formula; space group; case; method; remark; result; experiment
Sc2Mn2O7; Fd-3m; Cd substituting for Sc, 1 in 8; hybrid DFT (HSE06); doubtful: it includes the strain energy of another functional's geometry; substitution energy 9.00 eV; -
(10-10) CdSn3Se4 surface; R-3m; 6.0 Å film; DFT-PBEsol; -; electron affinity 4.68 eV; -
Ba2S; P4/nmm; neutral N_i defect, 24-atom cell; DFT (r2SCAN); -; density of states within about 0.4 eV of the Fermi level 0.689 states/eV per atom; -
Fe5Co7; P3m1; Mn_Co defect (site 7 of 7), 4.76% Mn; BEEF-vdW; -; "density of states within about 0.4 eV of the Fermi level 1.208 states/eV per atom; spin polarisation near the Fermi level -55.29 %; net spin moment of the cell 74 μB; largest spin moment on one atom 3.101 μB"; -
CdHg3STe3; R3m; Ga substituting for Cd, 1 in 4; hybrid DFT (HSE06); doubtful: it includes the strain energy of another functional's geometry; substitution energy 0.80 eV; -
(11-20) CaLa2ZrO6 surface; R-3; 8.9 Å film; hybrid DFT (HSE06); -; ionization energy 6.13 eV; -
Tl2Hg3Se4; C2/c; P substituting for Se (site 1 of 2), 1 in 16; SG4; doubtful: it includes the strain energy of another functional's geometry; substitution energy 1.54 eV; -
(001) magnesium orthosilicate surface; Fddd; 13.5 Å film; AM05; -; theoretical smallest direct gap 3.620 eV; bulk Mg2SiO4 (forsterite, Pnma): optical gap = 7.5 eV (single crystal, onset of absorption, possibly excitonic, band gap may be higher, optical transmission)
(110) Ba2SrCa surface; F-43m; 6.6 Å film; hybrid DFT (HSE06); -; theoretical band gap 0.00 eV; -
Sr2AgZn; Amm2; (010) surface, 9.1 Å film; DFT (r2SCAN); -; work function 2.90 eV; -
InSbO3; R3m; Pb_Sb defect, 1 in 7; hybrid DFT (HSE06); -; "theoretical widest gap near the Fermi level 2.811 eV; theoretical gap between filled and empty levels 1.211 eV; net spin moment of the cell 1 μB; largest spin moment on one atom 0.150 μB"; -
(110) Pb2SeTe surface; P2/m; 11.5 Å film; DFT (r2SCAN); -; theoretical band gap 0.86 eV; bulk PbSe0.5Te0.5 (alloy, Fm-3m): band gap = 0.3 eV (300 K, optical gap)
AgInGeO4; I-4; neutral O_i defect, 28-atom cell; DFT (r2SCAN); -; largest shift of a host atom 0.999 Å; -
TaNb2W3C3; P3m1; neutral Nb_Ta defect, 36-atom cell, from the pure elements; DFT-PBEsol; -; formation energy 0.11 eV; -
MoPd5; Cmmm; -; PET-MAD-S 1.6 (machine-learned potential); -; volume 14.9 Å³ per atom; -
In7N2P3As2; Cm; Sn substituting for As (site 1 of 2), 25% Sn; hybrid DFT (HSE06); doubtful; "net spin moment of the cell 0.000 μB; largest spin moment on one atom 0.000 μB"; -